Simulation summary

* Heusler Pd2TiIn: r²SCAN+rVV10 mean atomic volume 16.2 Å^3/atom
* wolframite-type manganese tungstate: r²SCAN+D3 (remark: D3 may have made this false) mean atomic volume 11.3 Å^3/atom; vs observed: volume 11.58 Å³/atom (diffraction)
* covellite copper(II) sulfide: HSE06 hybrid DFT mean atomic volume 17.2 Å^3/atom; vs observed: volume 16.97 Å³/atom (diffraction)
* Heusler Pd2ZrAl in Fm-3m: BEEF-vdW mean atomic volume 17.1 Å^3/atom